DFT results

Q: What does r2SCAN+rVV10 give for Rh1 Te5 [Cmmm, #65] (at 1.5 GPa)?
A: The calculated band gap is 0.0 eV.

Task: estimate the TPSSh result for Al5P3As2 [Imm2] (at 4 GPa).
Answer: calculated band gap 1.9 eV

Q: What does r2SCAN50 give for Hf1 Mg2 O4 [C2/m, #12] (ε_biax = -2.25% in the (100) plane)?
A: The calculated band gap is 8.9 eV.

Task: estimate the DD-r2SCANH result for Ba1 Cd1 O1 Po1 [P6₃mc, #186].
Answer: calculated band gap 1.9 eV

Task: estimate the HSE06 result for tricopper silicide [P6₃/mmc, #194].
Answer: calculated band gap 0.0 eV

Experimentally, unstrained Pd (Fm-3m) has a band gap of 0 eV (a metal, no gap).
Q: What does rSCAN give for Pd [Fm-3m] (+1.2% uniaxial strain along [110])?
A: The calculated band gap is 0.0 eV.

Q: What does r2SCAN give for Li1 Na3 O4 Sr2 [Cm, #8] (ε_biax = +1% in the (100) plane)?
A: The calculated band gap is 3.5 eV.

Q: What does HSE06 give for Ge1 O14 Sc4 Si3 [Pm, #6]?
A: The calculated band gap is 6.5 eV.

Task: estimate the HSE06 result for Sr4Ir2Pt2C3N [Fmmm].
Answer: calculated band gap 0.0 eV

Q: What does HSE06 give for Cu2 Ga1 Sr1 [R-3m, #166]?
A: The calculated band gap is 0.0 eV.

In experiments on BeO (P63mc), the band gap is 10.6 eV.
Task: estimate the DD-RSH-CAM result for wurtzite beryllium monoxide.
Answer: calculated band gap 11.7 eV

Q: What does HSE06 give for C1 Si3 Sn2 [Imm2, #44] (ε_biax = +0.75% in the (100) plane)?
A: The calculated band gap is 0.0 eV.

Task: estimate the HSE06 result for zinc silicon nitride [I-42d, #122] (ε_biax = +0.5% in the (001) plane).
Answer: calculated band gap 4.6 eV

Task: estimate the HSE06 result for rubidium orthovanadate [P-43m, #215].
Answer: calculated band gap 3.8 eV

Q: What does HSE06 give for Ba1 O8 Se2 Sr1 [R-3, #148]?
A: The calculated band gap is 6.2 eV.

Q: What does HISS give for NbV3C4 [Pmmm]?
A: The calculated band gap is 0.0 eV.

Measurements on unstrained AgAlS2 (I-42d) find a band gap of 3.13 eV (single crystal, room-temperature gap).
Task: estimate the PBEsol result for silver thioaluminate [R-3m, #166] (uniaxially strained by -3.6% along [1-100]).
Answer: calculated band gap 1.4 eV

Task: estimate the PBEsol result for KAgCdSe2 [P2/c].
Answer: calculated band gap 1.5 eV

Task: estimate the HSE06 result for RbK5P2 [P3m1] (-0.75% biaxial strain in the (0001) plane).
Answer: calculated band gap 0.8 eV

Task: estimate the HSE06 result for potassium tricyanomethide [P-1, #2].
Answer: calculated band gap 5.1 eV

Task: estimate the PBEsol result for Al4 Cu1 Ni1 Rh6 [I4/mmm, #139].
Answer: calculated band gap 0.0 eV

Task: estimate the HSEsol result for Ag2In [Cm].
Answer: calculated band gap 0.0 eV

Task: estimate the HSE06 result for InGaB4N6 [Cm].
Answer: calculated band gap 1.8 eV

Q: What does r2SCAN+SOC give for zirconium monotelluride [P6₃mc, #186] (remark: doubtful: the gap is so narrow that the bands may be crossed or inverted)?
A: The calculated band gap is 0.0 eV.